Simulation summary

When CdSb-type ZnAs is calculated with PBEsol, the lowest zone-centre optic mode frequency (negative when imaginary) is 49.99 cm⁻¹, the mean phonon thermal conductivity κph at a temperature of 300 K is 2.828 W/(m·K) and the directionally averaged lattice thermal conductivity at 300 K without isotope scattering is 2.840 W/(m·K). In experiments on it, the thermal conductivity is 2 W/(m K) (295 K, total conductivity measured at 2-400 K).
When β-SbO2 (C2/c) is calculated with DD-r2SCANH, the theoretical bandgap energy is 4.27 eV. In experiments on SbO2 (phase not stated), the optical gap is 2.95 eV (UV spectroscopy).
We ran HSE06 on infinite-layer SrCuO2 (P4/mmm) (-0.8% biaxial strain in the (001) plane) and found that its V/N is 13.0 Å³/atom.
When Cs2TeCl4IBr (I4mm) is calculated with PBEsol+D3, the V/N is 33.3 Å³/atom.
When YRuGa (P-62m) is calculated with r2SCAN+SOC, the density of states within about 0.2 eV of the Fermi energy is 0.717 states/eV per atom.
When La2TiInO6 (R-3) is calculated with MS-PBEl (remark: doubtful: it includes the strain energy of another functional's geometry), the formation enthalpy is -2.81 eV/atom.
When cinnabar-type HgO (+4.5% biaxial strain in the (11-20) plane) is calculated with HSE06+D3(BJ) (remark: without LO-TO splitting), the highest Γ-point phonon frequency is 653 cm⁻¹.
We ran PBEsol+DMFT on FePt2Ni (P4/mmm) (-1.5% uniaxial strain along [001]) and found that its maximum PM-phase persistent d-shell moment is 2.809 μ_B and its maximum equal-time d-shell moment is 2.974 μ_B.
When antiperovskite Ti3InN is calculated with PBEsol, the polycrystalline longitudinal sound velocity is 5.792 km s⁻¹, the aggregate shear-wave velocity VS is 2.310 km s⁻¹ and the θD from elastic constants is 321.0 K.
We ran PBEsol on CaSnSeO6 (P312) and found that its V/N is 12.6 Å³/atom.
When SrHfSb (I4/mmm) is calculated with r2SCAN (remark: without LO-TO splitting), the highest Γ-point phonon frequency is 157 cm⁻¹.
When CaGeO3 perovskite (Pnma) (-0.75% biaxial strain in the (100) plane) is calculated with PET-MAD-S 1.6 (machine-learned potential), the energy difference ΔE with respect to the unstrained lattice is 1.537 meV atom⁻¹ and the mean in-plane normal stress in the tension-positive convention is -3.172 GPa.
When NiYSe (Amm2) is calculated with SevenNet-0 (machine-learned potential), the V/N is 18.2 Å³/atom.
When ZrNbSb (I4/mmm) (+2% biaxial strain in the (100) plane) is calculated with PBEsol, the lowest zone-centre optic mode frequency (negative when imaginary) is 82.09 cm⁻¹.
When YTi2Ru3 (P4/mmm) is calculated with mBEEF, the V/N is 15.9 Å³/atom.
When BaMg3La2 (P4/mmm) is calculated with PBEsol, the formation enthalpy is -0.07 eV/atom.
We ran PBEsol on KS8 (I-4m2) and found that its mass per unit volume is 1.906 g/cc, its average nearest-neighbor distance ⟨dNN⟩ is 2.074 Å, its a is 6.971 Å, its c is 10.60 Å and its first-shell ⟨d⟩ at the S site is 1.927 Å.
We ran SCAN on YTi2Rh3 (P4/mmm) and found that its V/N is 16.3 Å³/atom.
We ran HSE06 on TlMgBiBr6 (P312) and found that its theoretical smallest direct gap is 3.962 eV and its hole effective mass (harmonic mean over directions) is 1.825 m_0.
When Cu2C (Fm-3m) is calculated with PBEsol, the density of states within about 0.2 eV of the Fermi energy is 0.497 states/eV per atom, the average vF is 6.740 10⁵ m/s, the isotropic shear modulus μ (Hill approximation) is 74.41 GPa, the Hill-averaged Young's modulus is 199.2 GPa, the elastic stiffness c11 is 376.5 GPa and the elastic stiffness c12 is 120.7 GPa.
When MgCd2ZnS4 (Pm) is calculated with AM05+U+SOC, the theoretical bandgap energy is 1.75 eV.
We ran r2SCAN on TlNaTeBr4Cl2 (C2) and found that its lowest zone-centre optic mode frequency (negative when imaginary) is 13.13 cm⁻¹.
We ran HSE06 on Ti3Al (P63/mmc) and found that its theoretical bandgap energy is 0.00 eV. Experimentally, it has a band gap of 0 eV (metallic, no gap).
When YTiInAl (P4mm) is calculated with MS-B86bl (remark: not the ground state), the net magnetic moment μ is 0.26 μB per atom.
When CaTlInBr2Cl2 (Cm) is calculated with WC (remark: doubtful: it includes the strain energy of another functional's geometry), the mixing enthalpy with respect to Cm CaTlInBr4 and Cm CaTlInCl4 is 2.569 meV atom⁻¹.
We ran r2SCAN+D3(BJ) on Sn2ZrS4Se2 (P3m1) and found that its hole effective mass (harmonic mean over directions) is 0.349 m_0.
We ran SevenNet-l3i5 (machine-learned potential) on InGaAl4N3P3 (Cm) and found that its V/N is 15.9 Å³/atom.
When LaAuOSe (P4/nmm) is calculated with r2SCAN+D3(BJ) (remark: doubtful), the one-third of the trace of the high-frequency dielectric tensor is 8.411 and the orientationally averaged refractive index in the long-wavelength limit is 2.900.
When CaMnSi2O6 (R-3) (-2% uniaxial strain along [11-20]) is calculated with PBEsol, the V/N is 12.4 Å³/atom. Experimentally, unstrained CaMnSi2O6 (C2/c) has a volume of 11.48 Å³/atom (diffraction).
We ran PBEsol on pyrite-type SnO2 (remark: without LO-TO splitting) and found that its highest Γ-point phonon frequency is 631 cm⁻¹. Experiment gives SnO2 (rutile, P42/mnm) a highest zone-centre phonon of 776 cm⁻¹ (B2g Raman).
We ran LDA on BeHgZn2S4 (I-42m) and found that its V/N is 18.5 Å³/atom.
We ran EAM (force field) on TaPd (P4/nmm) (remark: doubtful: it relaxed to a cell whose proportions differ from the given one's by over 8%) and found that its V/N is 17.1 Å³/atom.